1. Ga₂AlB₂P₅ (R3m): HSE06 (remark: doubtful: it includes the strain energy of another functional's geometry) formation enthalpy -0.28 eV atom⁻¹
2. La₂Ni₄ZnTl₃ (P4̄m2): PBEsol formation enthalpy -0.17 eV atom⁻¹
3. Mg₃La₃Pt₂Pd (P6̄2m): MS1 formation enthalpy -0.85 eV atom⁻¹
4. Hf₂Al (I4/mmm): PBEsol formation enthalpy -0.25 eV atom⁻¹
5. TaO2 (Fm-3m): r2SCAN formation enthalpy -2.51 eV atom⁻¹
6. Sc₂RhCu (Fm3̄m): vdW-DF3-opt1 formation enthalpy -0.68 eV atom⁻¹
7. ZrWGe (P4/nmm): vdW-DF2 (remark: doubtful: it includes the strain energy of another functional's geometry) formation enthalpy -0.16 eV atom⁻¹
8. Cr5Al2C3 (R-3m): SevenNet-l3i5 (machine-learned potential) formation enthalpy -0.21 eV atom⁻¹
9. CuZrPO5 (C2/c): MACE-MPA-0 (machine-learned potential) formation enthalpy -2.44 eV atom⁻¹
10. Li₂AlH₅ (P4/mmm): SevenNet-l3i5 (machine-learned potential) formation enthalpy -0.10 eV atom⁻¹
11. Sr₂CuO₂Cl₂ (I4/mmm): rev-vdW-DF2 formation enthalpy -2.32 eV atom⁻¹
12. HfRh (Pmma): HSE06 formation enthalpy -1.00 eV atom⁻¹; vs measured: HfRh (Pm-3m): formation enthalpy -0.996 eV per atom (give or take 0.023)
13. Ga3Al2P4As (R3m): PBEsol formation enthalpy -0.45 eV atom⁻¹
14. BaOsSbO₆ (P312): r2SCAN formation enthalpy -1.88 eV atom⁻¹
15. Mg4Pd3In (P4/mmm): PBEsol formation enthalpy -0.55 eV atom⁻¹
16. CdSnGeO5 (C2/c): LDA (remark: doubtful: it includes the strain energy of another functional's geometry) formation enthalpy -1.84 eV atom⁻¹
17. Sn₂Pb₂SSeTe₂ (R3m): BEEF-vdW (remark: doubtful: it includes the strain energy of another functional's geometry) formation enthalpy -0.40 eV atom⁻¹
18. In₄P₂NSb (Pmm2): r2SCAN formation enthalpy -0.15 eV atom⁻¹
19. MnIr₂Zn (R3̄m): PBEsol formation enthalpy -0.17 eV atom⁻¹
20. NiTaF₆ (C2/m): rev-vdW-DF2 formation enthalpy -2.65 eV atom⁻¹
21. SnSeTe (P3m1): optB88-vdW formation enthalpy -0.20 eV atom⁻¹
22. MnPdNi₅ (Imm2): PET-OMat-S (machine-learned potential) formation enthalpy -0.02 eV atom⁻¹
23. Mn₂N (P6₃/mmc): vdW-DF-C09 formation enthalpy -0.66 eV atom⁻¹
24. CsLuTe₂ (P6₃/mmc): HSE06 formation enthalpy -1.54 eV atom⁻¹